## cubic PbRhTa [F-43m], with the lattice vectors of TaRhSn
PBEsol0 results
theoretical smallest direct gap: 2.864 eV

## monoclinic Pb2K2S3 [C2/m]
r2SCAN+rVV10 results
theoretical smallest direct gap: 1.529 eV

## LiAgGa2Te4 [I-4]
LDA results
theoretical smallest direct gap: 0.894 eV

## rhombohedral Al3InP3Sb [R3m]
HSE06 results
theoretical smallest direct gap: 1.330 eV
hole mass (harmonic mean over directions): 0.273 m_e

## AlB2P2Sb [P3m1], on the lattice of GaB2P2Sb
HSE06 results
theoretical smallest direct gap: 1.345 eV

## KNa2Au3SbP [R3m], +1.6% biaxial strain in the (0001) plane, other dimensions held
HSE06 results
theoretical smallest direct gap: 1.092 eV
energy relative to the unstrained cell: 2.408 meV/atom
mean in-plane stress, positive in tension: 0.895 GPa

## tetragonal AgLaOSe [P4/nmm], uniaxial strain ∥ [001]: +2%
vdW-DF2 results
theoretical smallest direct gap: 1.015 eV

## AuIn3Sb2Te2 [P-4m2], on the lattice of AgIn3Sb2Te2
r2SCAN0 results
remark: doubtful: the run may have ended in a false, metastable or unconverged electronic or spin state
theoretical smallest direct gap: 0.476 eV

## rhombohedral barium sulfide [R3m]
evGW0@PBEsol results
theoretical smallest direct gap: 3.917 eV
experiment: BaS (NaCl type, Fm-3m): smallest direct gap = 3.94 eV (single crystal, 2 K, direct gap at X point)

## orthorhombic IrNbHf2O8 [Cmm2]
HSE06 results
theoretical smallest direct gap: 2.103 eV

## monoclinic NaO2Cl [C2/c]
HSE06 results
theoretical smallest direct gap: 4.415 eV

## monoclinic NbY2KO6 [C2/m]
DD-RSH-CAM results
theoretical smallest direct gap: 7.021 eV

## hexagonal InYS2 [P63/mmc]
LC-ωPBE results
theoretical smallest direct gap: 6.553 eV

## trigonal AlInBP3 [P3m1]
LDA results
theoretical smallest direct gap: 0.252 eV

## tetragonal indium monoxide [I4/mmm], (001) biaxial strain, ε = +1%
HSE06 results
theoretical smallest direct gap: 1.464 eV

## B3 aluminum antimonide, (110) biaxial strain, ε = -0.75%
GLLB-SC results
theoretical smallest direct gap: 2.609 eV
experiment: AlSb (F-43m): smallest direct gap = 2.22 eV (single crystal, 300 K, p-type, electroreflectance)

## Cd2SSe [R3m]
HSE06 results
theoretical smallest direct gap: 1.652 eV

## tetragonal Cu2AuPSe4 [I-42m]
r2SCAN+D4+SOC results
remark: doubtful: the gap is so narrow that the bands may be crossed or inverted
theoretical smallest direct gap: 0.091 eV

## rhombohedral Ti2Ge5C7 [R3m], with the lattice vectors of Ti2Si5C7
r2SCAN results
theoretical smallest direct gap: 1.675 eV

## orthorhombic scandium(III) selenide [Pnma], (001) biaxial strain, ε = +1.5%
PBE0+SOC results
theoretical smallest direct gap: 1.513 eV
energy relative to the unstrained cell: 4.137 meV/atom
mean in-plane stress, positive in tension: 2.045 GPa
experiment: unstrained Sc2Se3 (Fddd): band gap = 2.13 eV

## tetragonal copper aluminum diselenide [P42/m], (001) biaxial strain, ε = +1.5%
r2SCANh results
theoretical smallest direct gap: 3.915 eV
energy relative to the unstrained cell: 0.390 meV/atom
mean in-plane stress, positive in tension: 0.325 GPa
experiment: unstrained CuAlSe2 (chalcopyrite, I-42d): band gap = 2.71 eV

## cubic Zn3BeS4 [P-43m]
LDA results
theoretical smallest direct gap: 2.581 eV

## PdPbCl6 [R-3m]
HSE06 results
theoretical smallest direct gap: 1.765 eV

## 1T-HfSe2 [P-3m1], at 1.5 GPa
HSE06+D3(BJ) results
theoretical smallest direct gap: 1.889 eV
experiment: HfSe2 (1T, P-3m1) at ambient pressure: smallest direct gap = 2.02 eV (reflectivity)

## trigonal Ga4In2PSb5 [P3m1], with the lattice vectors of In2Ga4PAs5
HSE06 results
theoretical smallest direct gap: 0.346 eV

## Zr2PbGeS6Se2 [Cm], at 6 GPa
HSE06+D3(BJ) results
theoretical smallest direct gap: 1.157 eV

## rhombohedral ZnCs4P2 [R-3m], (0001) biaxial strain, ε = +1.6%
HSE06 results
theoretical smallest direct gap: 1.708 eV

## orthorhombic TiGeSi2O8 [Immm]
HSE06 results
theoretical smallest direct gap: 3.513 eV

## monoclinic PbCs2Br4 [C2/m], (010) biaxial strain, ε = -1%
HSE06 results
theoretical smallest direct gap: 3.869 eV

## orthorhombic GaIn3As4 [Amm2]
r2SCANh results
theoretical smallest direct gap: 0.529 eV
experiment: GaIn3As4 (alloy, F-43m): band gap = 0.57 eV (13 K, photoluminescence)

## monoclinic Nb2SnSrO8 [C2/m]
HSE12s results
theoretical smallest direct gap: 6.301 eV
shear modulus (Hill average): 30.47 GPa
Young's modulus (Hill average): 77.14 GPa
Poisson's ratio (Hill average): 0.266
longitudinal speed of sound in a polycrystal: 4.669 km/s
transverse speed of sound in a polycrystal: 2.636 km/s

## tetragonal Al2GaInSb4 [I-4]
HSE06 results
theoretical smallest direct gap: 1.278 eV
hole mass (harmonic mean over directions): 0.143 m_e